DFT results

Y3In5N8 [Cmm2]
functional: DFT (PBE)
calculated energy gap: 1.23 eV

orthorhombic WTi$_{3}$Si$_{2}$Ge$_{2}$ [Pmm2, orthorhombic]
functional: DFT (PBEsol)
atomic volume: 15.0 Å^3/atom

orthorhombic Au$_{3}$Sb$_{2}$Sn [Cmmm, orthorhombic]
functional: AM05
atomic volume: 22.0 Å^3/atom

SiSn [P3m1]
functional: DFT (PBE)
lattice constant a: 4.258 Å
c-axis length: 10.66 Å
crystal density: 4.370 g/cm³
mean NN distance: 2.588 Å
minimum first-shell distance around Si: 2.539 Å
distance from Si to its farthest first-shell neighbor: 2.641 Å

stannite-type CZTSe
functional: PET-OMat-S (machine-learned potential)
atomic volume: 23.9 Å^3/atom
experiment: volume 22.93 Å³/atom (diffraction)

orthorhombic ZrW$_{3}$S$_{8}$ [Pmm2, orthorhombic]
functional: GFN1-xTB (tight binding)
remark: doubtful: it relaxed to a cell whose proportions differ from the given one's by over 8%
bulk modulus: 59 GPa

rhombohedral CuSbF$_{4}$ [R$\bar{3}$m, rhombohedral]
functional: SevenNet-0 (machine-learned potential)
formation energy: -1.71 eV/atom

trigonal Hf$_{2}$GeSn [P3m1, trigonal]
functional: PET-OMat-S (machine-learned potential)
lowest optical phonon frequency at Γ (imaginary shown as negative): 46.74 cm^-1

EuIn2Al2 [Imm2]
functional: PET-OMat-S (machine-learned potential)
remark: without LO-TO splitting
maximum zone-center phonon frequency (no LO-TO splitting): 311 cm^-1

tetragonal InBiOTe [P4/nmm, tetragonal]
functional: optB88-vdW
average DOS within approximately ±0.2 eV of the Fermi level: 0.400 states/eV per atom

tetragonal KSn$_{2}$Cl$_{5}$ [I4/mcm, tetragonal], under 4 GPa pressure
functional: PET-OMAD-S (machine-learned potential)
atomic volume: 22.7 Å^3/atom

L10 PdNi [P4/mmm]
functional: PET-OMat-S (machine-learned potential)
atomic volume: 13.2 Å^3/atom

rhombohedral PtNi$_{3}$Al$_{4}$ [R3, rhombohedral], uniaxial [0001] strain of +1%
functional: DFT (PBEsol)
average transverse strain: -0.320 %

monoclinic Pd$_{2}$GeSi [P2$_{1}$, monoclinic], +2.4% (001) biaxial strain
functional: PET-OMat-S (machine-learned potential)
atomic volume: 15.6 Å^3/atom

orthorhombic Ti$_{4}$Si$_{3}$Ge [Fmmm, orthorhombic], uniaxial [001] strain of +1.2%
functional: DFT (r2SCAN)
average DOS within approximately ±0.2 eV of the Fermi level: 0.566 states/eV per atom
E$_{strain}$: 0.306 meV atom⁻¹
uniaxial stress σ (positive in tension): 0.740 GPa

LiRuIn2 [Fm-3m]
functional: DFT (PBE)
crystal density: 8.083 g/cm³
mean NN distance: 2.824 Å
lattice constant a: 6.522 Å
mean bond length between the Ru site and its 8 nearest neighbours: 2.824 Å
experiment: a = 6.439 Å (diffraction)

trigonal MgGeZnO$_{3}$ [P3m1, trigonal], lattice parameters set to MgCdZnO$_{3}$ values
functional: PBE0
calculated energy gap: 2.35 eV

Bi$_{2}$STe$_{2}$, free-standing 2D crystal
functional: HSE03
calculated minimum direct band gap: 1.653 eV

Sn4S5Se3 [Cm], -1% biaxial strain in the (001) plane
functional: DFT (PBE)
remark: doubtful
harmonic mean of the directional hole effective masses: 0.712 m_0

orthorhombic NbVW$_{2}$Ge$_{4}$Si$_{4}$ [Pmmm, orthorhombic], strained +4.5% in shear between [010] and [100]
functional: PET-OMat-S (machine-learned potential)
E$_{strain}$: 6.621 meV atom⁻¹
tangential stress: 3.225 GPa

rhombohedral Y$_{3}$Sc$_{3}$InN$_{7}$ [R3m, rhombohedral]
functional: DFT (PBE)
lattice constant a: 3.347 Å
c-axis length: 56.73 Å
crystal density: 5.562 g/cm³
mean NN distance: 2.342 Å

tetragonal ZrSiGe$_{2}$ [P$\bar{4}$m2, tetragonal]
functional: DFT (LDA)
atomic volume: 23.8 Å^3/atom

orthorhombic Ba$_{2}$SnTiO$_{6}$ [Pmm2, orthorhombic]
functional: SevenNet-l3i5 (machine-learned potential)
atomic volume: 14.0 Å^3/atom

MnNiP$_{2}$S$_{6}$, free-standing 2D crystal, uniaxially strained by +2% along a shortest lattice vector
functional: DFT (PBE)
mean NN distance: 2.147 Å
distance between the outermost atomic planes: 3.165 Å
minimum first-shell distance around Mn: 2.594 Å
distance from Mn to its farthest first-shell neighbor: 2.626 Å
in-plane transverse strain: -0.558 %

tetragonal GeCS$_{4}$ [I$\bar{4}$, tetragonal]
functional: DFT (PBEsol)
crystal density: 3.094 g/cm³
mean NN distance: 1.898 Å
lattice constant a: 5.314 Å
c-axis length: 8.092 Å
mean bond length between the C site and its 4 nearest neighbours: 1.825 Å

orthorhombic MgAl$_{2}$ [Cmmm, orthorhombic]
functional: PET-OMat-S (machine-learned potential)
formation energy: 0.01 eV/atom

cadmium telluride (CdTe)
functional: DFT (LDA)
remark: doubtful: it includes the strain energy of another functional's geometry
relative energy vs. the wurtzite polymorph: -3.91 meV atom⁻¹

tetragonal yttrium orthoaluminate (YAlO$_{3}$) [I4/mcm, tetragonal]
functional: DFT (PBE)
lowest optical phonon frequency at Γ (imaginary shown as negative): -175.2 cm^-1

Na2CrFeF6 [C2/m]
functional: DFT (r2SCAN)
average DOS within approximately ±0.2 eV of the Fermi level: 0.305 states/eV per atom
DOS spin polarization near E$_{F}$: -16.05 %
maximum local spin moment: 3.409 Bohr magnetons

tetragonal CuIn [P4/mmm, tetragonal], Cmmm symmetry prior to relaxation
functional: DFT (LDA)
remark: doubtful: it includes the strain energy of another functional's geometry
ΔE (vs. P4/mmm phase): -2.48 meV atom⁻¹

trigonal HfZr$_{2}$O$_{6}$ [P$\bar{3}$m1, trigonal], under 2 GPa pressure
functional: DFT (r2SCAN)
calculated energy gap: 3.92 eV

rhombohedral TaZrC$_{2}$ [R$\bar{3}$m, rhombohedral]
functional: DFT (PBEsol)
average DOS within approximately ±0.2 eV of the Fermi level: 0.257 states/eV per atom